DFT results

Crystal; Symmetry; Case; experiment; Method; Remark; Result
SiO2 (silica); I41/amd; -; SiO2 (alpha quartz, P3121): formation enthalpy -910.94 kJ/mol; r²SCAN+D3(BJ); doubtful: it includes the strain energy of another functional's geometry; formation energy -2.89 eV/atom
PbI2 (lead iodide); -; 2D sheet; -; DFT (PBEsol); -; electron affinity (EA) 3.87 eV
WVS4; P-6m2; -; -; DFT (PBE); -; net spin moment 0.12 μB per atom
Hf5Zr2N7; C2/m; under 3 GPa; -; DFT (PBE); -; "maximum first-shell bond length around hafnium 2.277 Å; volumetric change -1.107 %"
InAl2P2As; P3m1; -; -; r2SCAN meta-GGA; -; "a-axis lattice constant 4.019 Å; cell length c 9.860 Å; density ρ 3.681 g cm⁻³; average nearest-neighbor distance ⟨d_NN⟩ 2.422 Å"
HfSTe; -; 2D sheet, both in-plane lattice constants changed by +0.5%; -; DFT (PBE); -; calculated band gap 0.00 eV
Zr4HfCN4; R3m; -; -; MACE-MPA-0 (machine-learned potential); -; lowest q = 0 optical phonon frequency ν_opt (minus sign if imaginary) 80.05 cm⁻¹
In2Ga2AlN5; I-4m2; -; -; PET-OMAD-S (machine-learned potential); -; average volume per atom 12.7 Å³ per atom
PtNiSi2; Pmn21; -3% biaxial strain in the (001) plane; -; DFT (PBE); -; "maximum first-shell bond length around platinum 2.870 Å; lattice strain perpendicular to the (001) planes 3.191 %"
HfV3O8; P-4m2; -; -; SCAN; -; "DOS near E_F (about ±0.4 eV) 0.365 states/eV per atom; spin polarisation of the electronic states near the Fermi level 99.95 %; maximum local spin moment 1.111 μ_B"
Ge5Si3C2; R3m; +3% biaxial strain in the (0001) plane, other dimensions held; -; DFT (PBEsol); -; "average nearest-neighbor distance ⟨d_NN⟩ 2.189 Å; minimum distance from Si to its nearest neighbors 2.214 Å; maximum first-shell bond length around silicon 2.425 Å"
Na3Cr6O13; C2/m; -; -; PBE+U; -; maximum local spin moment 2.750 μ_B
BaPtGe; P-6m2; -; BaPtGe (P213): volume 25.59 Å³/atom (diffraction); DFT (PBE); -; average volume per atom 27.0 Å³ per atom
Pt3AgCuIn; P-6m2; under 2.5 GPa; -; DFT (PBEsol); -; "a-axis lattice constant 4.436 Å; cell length c 5.439 Å; density ρ 15.62 g cm⁻³; average nearest-neighbor distance ⟨d_NN⟩ 2.594 Å; mean first-shell distance ⟨R⟩ for the Pt site 2.848 Å"
1T-tin diselenide; P-3m1; -1% isotropic strain within the (0001) plane; -; DFT-LDA; without LO-TO splitting; highest Γ-point phonon frequency 250 cm⁻¹
Ga5PSb4; P4/mmm; under 6 GPa; -; DFT (PBE); -; calculated band gap 0.00 eV
HfZrO4 (HZO); P-4m2; uniaxial strain ∥ [110]: +3%; -; GW (G0W0@PBE); -; calculated band gap 5.49 eV
Cs4Ge3S3; Fmm2; -; -; r2SCAN meta-GGA; -; formation energy -0.67 eV/atom
AgIn; P4/mmm; +1.2% isotropic strain within the (001) plane; -; revPBE+D3(BJ); -; average volume per atom 19.8 Å³ per atom
PtReSe4; P3m1; under 3 GPa; -; rev-vdW-DF2; -; "DOS near E_F (about ±0.2 eV) 0.570 states/eV per atom; spin polarisation of the electronic states near the Fermi level 74.90 %; maximum local spin moment 0.835 μ_B"
IrRhCo2; R-3m; -; -; SevenNet-0 (machine-learned potential); -; "Voigt–Reuss–Hill shear modulus 64.23 GPa; VRH Young's modulus 177.4 GPa; C11 384.7 GPa; C12 216.7 GPa; C13 167.7 GPa; C33 369.8 GPa"
ZnGeO2; P4/nmm; -; -; rev-vdW-DF2; -; calculated band gap 1.23 eV
Li2TaNbO6; R-3; +2% biaxial strain in the (0001) plane; -; DFT (PBE); -; "a-axis lattice constant 5.313 Å; cell length c 13.66 Å; density ρ 5.724 g cm⁻³; average nearest-neighbor distance ⟨d_NN⟩ 2.016 Å; minimum distance from Ta to its nearest neighbors 2.004 Å; maximum first-shell bond length around tantalum 2.004 Å"
SrCa6Ge; P4/mmm; -; -; DFT (PBEsol); -; average volume per atom 35.1 Å³ per atom
BaMgAsCl; P4/nmm; -; -; RPBE; -; lowest q = 0 optical phonon frequency ν_opt (minus sign if imaginary) -29.76 cm⁻¹
B1 aluminum arsenide; -; -1.5% isotropic strain within the (001) plane; -; LAK; -; "DOS near E_F (about ±0.2 eV) 0.335 states/eV per atom; Fermi-surface average of v_F 7.355 10⁵ m/s; strain energy 5.490 meV atom⁻¹; mean in-plane normal stress in the tension-positive convention -3.046 GPa"
WS3; P4/ncc; -; -; DFT (PBE); without LO-TO splitting; highest Γ-point phonon frequency 534 cm⁻¹
B1 lead selenide; -; -; zone-centre TO phonon 5.5 meV (rock-salt); PET-MAD-S 1.6 (machine-learned potential); without LO-TO splitting; highest Γ-point phonon frequency 45 cm⁻¹
GaAl2As3; P3m1; -; -; PET-MAD-S 1.6 (machine-learned potential); -; "Voigt–Reuss–Hill shear modulus 39.91 GPa; VRH Young's modulus 99.94 GPa"
MnRuCo2Pt2Ni2; P4/mmm; -; -; DFT (PBEsol); -; net spin moment 1.10 μB per atom
CoNi2Cu2; R3m; -1.5% isotropic strain within the (0001) plane; -; EAM (force field); -; average volume per atom 11.0 Å³ per atom
Ba2TiSnO6; P4/mmm; +3% isotropic strain within the (001) plane; -; rigid-ion Morse (force field); -; "strain energy 17.50 meV atom⁻¹; mean in-plane normal stress in the tension-positive convention 6.613 GPa"